Computed values

LiO (space group P42/mnm) by AM05 (remark: without LO-TO splitting) => maximum zone-center phonon frequency (no LO-TO splitting) 864 cm^-1 [measured: LiO (P63/mmc): highest zone-centre phonon 790 cm⁻¹ (powder, Raman)]
BaCoLaSe₄ (space group I4mm) by DFT-r2SCAN (remark: without LO-TO splitting) => maximum zone-center phonon frequency (no LO-TO splitting) 315 cm^-1
CuIn₅ (space group P3̄m1) by DFT-PBEsol (remark: without LO-TO splitting) => maximum zone-center phonon frequency (no LO-TO splitting) 179 cm^-1
ordered Hf₀.₅Ti₀.₅GeO₄ (space group Cmm2) by DFT-r2SCAN (remark: without LO-TO splitting) => maximum zone-center phonon frequency (no LO-TO splitting) 833 cm^-1
In4AlP3Sb2 (space group Imm2), at 6 GPa by SevenNet-0 (machine-learned potential) (remark: without LO-TO splitting) => maximum zone-center phonon frequency (no LO-TO splitting) 418 cm^-1
BiCu₂LaO₂S₂ (space group P4mm), in the unit cell of LaCu₂BiO₂Se₂ by DFT-r2SCAN (remark: without LO-TO splitting) => maximum zone-center phonon frequency (no LO-TO splitting) 434 cm^-1
PtTiZr (space group P4/nmm) by HSE03 (remark: without LO-TO splitting) => maximum zone-center phonon frequency (no LO-TO splitting) 299 cm^-1
AgAu₂Zn (space group P4/mmm), under an applied pressure of 6 GPa by SOGGA (remark: without LO-TO splitting) => maximum zone-center phonon frequency (no LO-TO splitting) 203 cm^-1
MoSi2-type AlAu₂, +1% (001) biaxial strain by EAM (force field) (remark: without LO-TO splitting) => maximum zone-center phonon frequency (no LO-TO splitting) 229 cm^-1
B4P2AsSb (space group P3m1) by DFT-PBEsol (remark: without LO-TO splitting) => maximum zone-center phonon frequency (no LO-TO splitting) 754 cm^-1
cubic BaFeO₃ by rVV10+U (remark: without LO-TO splitting) => maximum zone-center phonon frequency (no LO-TO splitting) 420 cm^-1
ordered Ta₀.₂₅Nb₀.₇₅VAl (space group Pmm2), +1% (001) biaxial strain by DFT-r2SCAN (remark: without LO-TO splitting) => maximum zone-center phonon frequency (no LO-TO splitting) 509 cm^-1
Mo2MnS2Se4 (space group P3m1) by rVV10 (remark: not the ground state; without LO-TO splitting) => maximum zone-center phonon frequency (no LO-TO splitting) 333 cm^-1
Cd₂N₂Sr (space group P3̄m1) by DFT-PBEsol (remark: without LO-TO splitting) => maximum zone-center phonon frequency (no LO-TO splitting) 357 cm^-1
CaCdO₈Sn₃ (space group Cm), in the unit cell of SrCaSn₃O₈ by DFT-PBEsol (remark: without LO-TO splitting) => maximum zone-center phonon frequency (no LO-TO splitting) 581 cm^-1
Sn₂Te₃ (space group P3̄m1) by rVV10 (remark: without LO-TO splitting) => maximum zone-center phonon frequency (no LO-TO splitting) 149 cm^-1
Ti4Fe (space group I4/m), at 6 GPa by DFT-r2SCAN (remark: without LO-TO splitting) => maximum zone-center phonon frequency (no LO-TO splitting) 300 cm^-1
Pb2Si (space group P3m1) by PET-MAD-S 1.6 (machine-learned potential) (remark: without LO-TO splitting) => maximum zone-center phonon frequency (no LO-TO splitting) 287 cm^-1
MoPt₄ (space group I4/m) by PET-OMat-S (machine-learned potential) (remark: without LO-TO splitting) => maximum zone-center phonon frequency (no LO-TO splitting) 166 cm^-1
ordered CuGaSe₁.₅S₀.₅ (space group C2), under an applied pressure of 4 GPa by DFT-PBEsol (remark: without LO-TO splitting) => maximum zone-center phonon frequency (no LO-TO splitting) 349 cm^-1
CIrV₂ (space group R3m) by DFT-HSE06 (remark: without LO-TO splitting) => maximum zone-center phonon frequency (no LO-TO splitting) 756 cm^-1
BrH₂I₃Tl₂ (space group Fmm2), +0.5% (001) biaxial strain by DFT-r2SCAN (remark: without LO-TO splitting) => maximum zone-center phonon frequency (no LO-TO splitting) 1253 cm^-1
ZrCuSiAs-type AsLaOZn by DFT-r2SCAN (remark: without LO-TO splitting) => maximum zone-center phonon frequency (no LO-TO splitting) 428 cm^-1
CdCu₂SSe₃Si (space group Cm), [100] axis strained uniaxially by +1.6% by PBE0 (remark: without LO-TO splitting) => maximum zone-center phonon frequency (no LO-TO splitting) 475 cm^-1
AgCl₃Na₂ (space group Immm) by DFT-r2SCAN (remark: without LO-TO splitting) => maximum zone-center phonon frequency (no LO-TO splitting) 196 cm^-1
Pt₅Ta (space group Cmmm) by PET-MAD-S 1.6 (machine-learned potential) (remark: without LO-TO splitting) => maximum zone-center phonon frequency (no LO-TO splitting) 173 cm^-1
ZnAlBiTe (space group R3m) by DFT-PBEsol (remark: without LO-TO splitting) => maximum zone-center phonon frequency (no LO-TO splitting) 301 cm^-1
AsClSe (space group P2₁/m) by HSE06+D3(BJ) (remark: without LO-TO splitting) => maximum zone-center phonon frequency (no LO-TO splitting) 287 cm^-1
BiMgRb (space group P4/nmm), (110) biaxial strain, ε∥ = -2.25%, ε⊥ = 0 by DFT-PBEsol (remark: without LO-TO splitting) => maximum zone-center phonon frequency (no LO-TO splitting) 249 cm^-1
BaSnN2 (space group P4/nmm), on the lattice of BaTiN2 by SevenNet-0 (machine-learned potential) (remark: without LO-TO splitting) => maximum zone-center phonon frequency (no LO-TO splitting) 628 cm^-1
HfO₄Sc₂ (space group Cmmm) by SevenNet-0 (machine-learned potential) (remark: without LO-TO splitting) => maximum zone-center phonon frequency (no LO-TO splitting) 447 cm^-1
ordered Mg₀.₂₅Zn₀.₇₅S₀.₅Se₀.₅ (space group R3m), [0001] axis strained uniaxially by +0.5% by DFT-r2SCAN (remark: without LO-TO splitting) => maximum zone-center phonon frequency (no LO-TO splitting) 378 cm^-1